DFT results

Compound	Space group	Case	experimental value	Theory	Remark	Result
Ge	Ia-3	-	Ge (Fd-3m): volume = 22.63 Å³/atom (298 K, diffraction)	PBE	-	atomic volume 22.3 A^3/atom
TiZrSrBaO6	No. 47	uniaxially strained by -0.8% along [010]	-	PBE	-	electron band mass 0.62 m0
InAu	No. 65	P = 4.5 GPa	-	PBEsol	-	near-Fermi-level density of states (DOS, window half-width ≈ 0.2 eV) 0.253 states/eV per atom; mean Fermi velocity ⟨v_F⟩ 13.63 10⁵ m/s
L12 Cu3Ag	Pm-3m	-1% biaxial strain in the (001) plane	-	LDA	doubtful	mean Fermi velocity ⟨v_F⟩ 8.482 10⁵ m/s
CdPbSeTe	No. 160	P = 8 GPa	-	PET-OMat-S (machine-learned potential)	-	lowest optical phonon frequency at Γ (imaginary shown as negative) 76.63 1/cm
Zn2CaP2	No. 164	(0001) in-plane biaxial strain of +2%	unstrained Zn2CaP2 (P-3m1): a = 4.038, c = 6.836 Å (diffraction)	PBEsol	-	lattice parameter a 4.066 Å; c 6.657 Å; ρ 4.055 g cm⁻³; mean nearest-neighbour (NN) spacing 2.541 Å; smallest first-neighbour distance of calcium 2.922 Å; d_max from Ca to its first coordination shell 2.922 Å
MoW2Nb2	No. 8	-	-	PBEsol	-	near-Fermi-level density of states (DOS, window half-width ≈ 0.2 eV) 0.501 states/eV per atom
AlBN2	No. 187	P = 1 GPa	-	PBE+D3(BJ)	-	lattice parameter a 2.865 Å; ρ 2.323 g cm⁻³; mean nearest-neighbour (NN) spacing 1.654 Å; smallest first-neighbour distance of aluminum 1.654 Å; d_max from Al to its first coordination shell 1.654 Å; volumetric strain -3.672 %
SiSn	No. 186	P = 6 GPa	-	GFN1-xTB (tight binding)	-	atomic volume 25.3 A^3/atom
TaZrC2	No. 166	uniaxially strained by +2.4% along [0001]	-	PBEsol	-	⟨ε_⊥⟩ -0.563 %
Ru2ZrTiN4	Cmmm	at 2 GPa	-	PBEsol	-	net magnetic moment μ 0.09 μ_B/atom
SnSi4C2Ge3	No. 8	uniaxially strained by -1% along [001]	-	GFN1-xTB (tight binding)	-	near-Fermi-level density of states (DOS, window half-width ≈ 0.2 eV) 0.028 states/eV per atom; energy relative to the unstrained structure 0.998 meV per atom; uniaxial normal stress (compression negative) -1.742 GPa